We ran r²SCAN on the Sm-Tl compound SmTl [#221] and found that its ΔHf is -0.49 eV per atom.
When rutile titanium dioxide is calculated with r2SCAN0, the ΔHf is -3.38 eV per atom. When it is measured, the formation enthalpy is -3.261 eV/atom (298 K, CODATA review of thermochemical data).
We ran r²SCAN on the scandium tantalum chloride ScTa6Cl18 [#148] and found that its ΔHf is -1.69 eV per atom.
We ran r2SCAN+U on the mercury chromium fluoride HgCrF6 [#2] and found that its ΔHf is -2.27 eV per atom.
We ran r²SCAN on the gadolinium niobium oxide GdNb2O6 [#2] and found that its ΔHf is -3.12 eV per atom.
We ran r²SCAN on the strontium zinc plutonium nitride SrZnPu2N4 [#63] and found that its ΔHf is -1.17 eV per atom.
When titanium monoboride [#62] is calculated with r2SCAN0, the ΔHf is -0.92 eV per atom. Measurements on TiB (Pnma) find a formation enthalpy of -38.3 kcal/mol (298 K, high-temperature equilibrium).
When 1T-titanium diselenide is calculated with r2SCAN0, the ΔHf is -1.37 eV per atom.